chalcopyrite AgGaS₂ in I4̄2d, no. 122, -1.6% biaxial strain in the (100) plane by HSE06 hybrid DFT → lattice constant c 10.28 Å, theoretical density 4.680 g/cm^3, average nearest-neighbor distance 2.350 Å, smallest first-neighbour distance of silver 2.556 Å, longest Ag bond length in the first coordination shell 2.564 Å, perpendicular strain ε⊥ along the (100) normal 2.046 %; vs lab value: unstrained AgGaS2 (I-42d): density 4.58 g/cm³; unstrained AgGaS2 (chalcopyrite, I-42d): a = 5.755, c = 10.28 Å (298 K)
C11b MoGe₂, -2.4% biaxial strain in the (100) plane by r2SCAN meta-GGA → lattice constant c 7.995 Å, theoretical density 9.185 g/cm^3, average nearest-neighbor distance 2.626 Å, smallest first-neighbour distance of molybdenum 2.674 Å, longest Mo bond length in the first coordination shell 2.697 Å, perpendicular strain ε⊥ along the (100) normal 1.395 %; vs lab value: unstrained MoGe2 (β, I4/mmm): a = 3.313, c = 8.195 Å (X-ray diffraction); unstrained MoGe2 (β, MoSi2 type, I4/mmm): density 8.91 g/cm³ (X-ray)
LaAgW₂O₈ in I4̄, no. 82, +1.5% uniaxial strain along [110] by HSE06 hybrid DFT → lattice constant c 11.59 Å, theoretical density 7.169 g/cm^3, average nearest-neighbor distance 1.909 Å, smallest first-neighbour distance of silver 2.557 Å, longest Ag bond length in the first coordination shell 2.694 Å, avg. transverse strain εT -0.495 %
ordered CsO₄I₀.₅Br₀.₅ in I4̄m2, no. 119 by r2SCAN meta-GGA (remark: doubtful) → lattice constant c 14.74 Å, average nearest-neighbor distance 1.940 Å
KLiPb₂S₃ in Cm, no. 8 by GGA-PBEsol (remark: doubtful) → lattice constant c 7.690 Å
Cs₂CuAuCl₂Br₄ in I4/mmm, no. 139, -3% uniaxial strain along [100] by HSE06 hybrid DFT → lattice constant c 11.25 Å, theoretical density 4.564 g/cm^3, average nearest-neighbor distance 2.633 Å, smallest first-neighbour distance of bromine 2.457 Å, longest Br bond length in the first coordination shell 2.992 Å, avg. transverse strain εT 1.188 %
Si₅CSn₄ in R3m, no. 160, +0.5% biaxial strain in the (11-20) plane by r2SCAN meta-GGA → lattice constant c 50.11 Å, theoretical density 4.403 g/cm^3, average nearest-neighbor distance 2.411 Å, smallest first-neighbour distance of tin 2.216 Å, longest Sn bond length in the first coordination shell 2.617 Å, perpendicular strain ε⊥ along the (112̄0) normal -0.291 %
ordered NiGe₀.₅Si₀.₅ in P4/nmm, no. 129, +1.5% biaxial strain in the (001) plane by GGA-PBEsol → lattice constant c 9.440 Å, theoretical density 7.356 g/cm^3, average nearest-neighbor distance 2.305 Å, smallest first-neighbour distance of germanium 2.369 Å, longest Ge bond length in the first coordination shell 2.786 Å, perpendicular strain ε⊥ along the (001) normal -1.000 %
MnCu₄Al₅ in P4/mmm, no. 123, -0.75% biaxial strain in the (100) plane by GGA-PBEsol → lattice constant c 14.37 Å, theoretical density 5.820 g/cm^3, average nearest-neighbor distance 2.525 Å, smallest first-neighbour distance of copper 2.537 Å, longest Cu bond length in the first coordination shell 2.995 Å, perpendicular strain ε⊥ along the (100) normal 0.945 %
La₂Ni₂In in P4/mbm, no. 127, +1.2% biaxial strain in the (100) plane by r2SCAN meta-GGA → lattice constant c 3.915 Å, theoretical density 7.455 g/cm^3, average nearest-neighbor distance 2.785 Å, smallest first-neighbour distance of lanthanum 2.955 Å, longest La bond length in the first coordination shell 3.026 Å, perpendicular strain ε⊥ along the (100) normal -1.405 %; vs lab value: unstrained La2Ni2In (tetragonal Mo2FeB2 type, P4/mbm): a = 7.645, c = 3.891 Å (single crystal, powder XRD)
wurtzite MnTe, +2% biaxial strain in the (10-10) plane by GGA-PBEsol (remark: not the ground state) → lattice constant c 7.360 Å, theoretical density 4.873 g/cm^3, average nearest-neighbor distance 2.716 Å, smallest first-neighbour distance of tellurium 2.716 Å, longest Te bond length in the first coordination shell 2.734 Å, perpendicular strain ε⊥ along the (101̄0) normal -2.358 %; vs lab value: unstrained MnTe (hexagonal, P63/mmc): density 6 g/cm³ (298 K); unstrained MnTe (wurtzite, P63mc): a = 4.48, c = 7.32 Å (298 K)
Sn2Pt2S3Se5 in Pm by r2SCAN+rVV10 (remark: doubtful: two programs disagree under rev-vdW-DF2) → lattice constant c 11.48 Å
hcp Al in P63/mmc, +1.6% uniaxial strain along [0001] by r2SCAN meta-GGA → lattice constant c 4.705 Å, theoretical density 2.779 g/cm^3; vs lab value: unstrained Al (phase not stated): density 2.7 g/cm³ (4.2 K, 99.7% purity)
RbK₂Cu₃P₂ in R3̄m, no. 166, +0.75% uniaxial strain along [11-20] by HSE06 hybrid DFT → lattice constant c 20.08 Å, theoretical density 3.522 g/cm^3, average nearest-neighbor distance 2.703 Å, smallest first-neighbour distance of copper 2.252 Å, longest Cu bond length in the first coordination shell 2.253 Å, avg. transverse strain εT -0.221 %
MnFe₂Pt₂Ni₅ in P4/mmm, no. 123, -1% uniaxial strain along [100] by GGA-PBEsol → lattice constant c 17.68 Å, theoretical density 11.96 g/cm^3, average nearest-neighbor distance 2.501 Å, smallest first-neighbour distance of iron 2.475 Å, longest Fe bond length in the first coordination shell 2.596 Å, avg. transverse strain εT 0.290 %
Al₇P₄Sb₃ in R3, no. 146, -2% biaxial strain in the (11-20) plane by HSE06 hybrid DFT → lattice constant c 9.776 Å, theoretical density 3.466 g/cm^3, average nearest-neighbor distance 2.412 Å, smallest first-neighbour distance of antimony 2.599 Å, longest Sb bond length in the first coordination shell 2.643 Å, perpendicular strain ε⊥ along the (112̄0) normal 1.361 %
HfSSe in P63mc, +1.5% uniaxial strain along [1-100] by r2SCAN+rVV10 → lattice constant c 12.18 Å, theoretical density 6.623 g/cm^3, average nearest-neighbor distance 2.581 Å, smallest first-neighbour distance of selenium 2.666 Å, longest Se bond length in the first coordination shell 2.682 Å, avg. transverse strain εT -0.290 %
CaPdAl₂Ge in I4mm, no. 107 by r2SCAN meta-GGA (remark: doubtful) → lattice constant c 11.44 Å
SrAg₂SeTe in P3m1, no. 156, +1.5% biaxial strain in the (10-10) plane by HSE06 hybrid DFT → lattice constant c 7.600 Å, theoretical density 6.099 g/cm^3, average nearest-neighbor distance 2.882 Å, smallest first-neighbour distance of tellurium 2.861 Å, longest Te bond length in the first coordination shell 2.872 Å, perpendicular strain ε⊥ along the (101̄0) normal -1.259 %
YFe₂Ge₂ in I4/mmm, no. 139, +2.25% biaxial strain in the (001) plane by GGA-PBEsol (remark: doubtful) → lattice constant c 9.632 Å, perpendicular strain ε⊥ along the (001) normal -2.879 %; vs lab value: unstrained YFe2Ge2 (I4/mmm): a = 3.966, c = 10.43 Å (polycrystal, powder X-ray diffraction)
B₇N₄P₃ in I4̄m2, no. 119, +1% uniaxial strain along [100] by HSE06 hybrid DFT → lattice constant c 27.92 Å, theoretical density 3.292 g/cm^3, average nearest-neighbor distance 1.723 Å, smallest first-neighbour distance of boron 1.648 Å, longest B bond length in the first coordination shell 1.854 Å, avg. transverse strain εT -0.139 %
Pt₂HgSn₄ in R3̄m, no. 166 by r2SCAN meta-GGA (remark: doubtful: two programs disagree under PBEsol) → lattice constant c 27.81 Å
ZrCo6P4 in P-6m2, +1.2% biaxial strain in the (10-10) plane by r2SCAN meta-GGA → lattice constant c 3.489 Å, theoretical density 7.513 g/cm^3, average nearest-neighbor distance 2.237 Å, smallest first-neighbour distance of phosphorus 2.155 Å, longest P bond length in the first coordination shell 2.346 Å, perpendicular strain ε⊥ along the (101̄0) normal -0.924 %
LiO₂F in P4₂/ncm, no. 138 by rev-vdW-DF2 (remark: doubtful) → lattice constant c 8.833 Å
Ta2CoPt2CuAl2 in P-4m2 by r2SCAN meta-GGA (remark: doubtful) → lattice constant c 6.036 Å
TiPt₂Al₄ in R3̄m, no. 166, +1.5% biaxial strain in the (11-20) plane by r2SCAN meta-GGA → lattice constant c 21.20 Å, theoretical density 8.089 g/cm^3, average nearest-neighbor distance 2.557 Å, smallest first-neighbour distance of titanium 2.724 Å, longest Ti bond length in the first coordination shell 3.048 Å, perpendicular strain ε⊥ along the (112̄0) normal -1.278 %
Co₂ZrSi₂ in I4/mmm, no. 139, +1.5% biaxial strain in the (100) plane by r2SCAN meta-GGA → lattice constant c 9.744 Å, theoretical density 6.510 g/cm^3, average nearest-neighbor distance 2.362 Å, smallest first-neighbour distance of cobalt 2.229 Å, longest Co bond length in the first coordination shell 2.249 Å, perpendicular strain ε⊥ along the (100) normal -1.089 %
Sc₂FeCo₃ in R3̄m, no. 166, +0.8% biaxial strain in the (0001) plane by GGA-PBEsol (remark: doubtful) → lattice constant c 11.37 Å
MnCo₂InN in P4/mmm, no. 123 by GGA-PBEsol (remark: doubtful) → lattice constant c 3.735 Å, average nearest-neighbor distance 2.047 Å
CaB₂F₈ in P3̄m1, no. 164 by rev-vdW-DF2 (remark: doubtful) → lattice constant c 4.954 Å
Co4Ga3Sn in P4/mmm, -0.75% uniaxial strain along [100] by r2SCAN meta-GGA → lattice constant c 12.14 Å, theoretical density 9.489 g/cm^3, average nearest-neighbor distance 2.495 Å, smallest first-neighbour distance of tin 2.689 Å, longest Sn bond length in the first coordination shell 3.205 Å, avg. transverse strain εT 0.231 %
FePt₂Ni in P4/mmm, no. 123, +1% uniaxial strain along [100] by GGA-PBEsol → lattice constant c 3.620 Å, theoretical density 15.85 g/cm^3, average nearest-neighbor distance 2.623 Å, smallest first-neighbour distance of iron 2.623 Å, longest Fe bond length in the first coordination shell 2.703 Å, avg. transverse strain εT -0.359 %; vs lab value: unstrained FePt2Ni (ferronickelplatinum, P4/mmm): a = 3.871, c = 3.635 Å, density 15.39 g/cm³ (calculated from X-ray cell)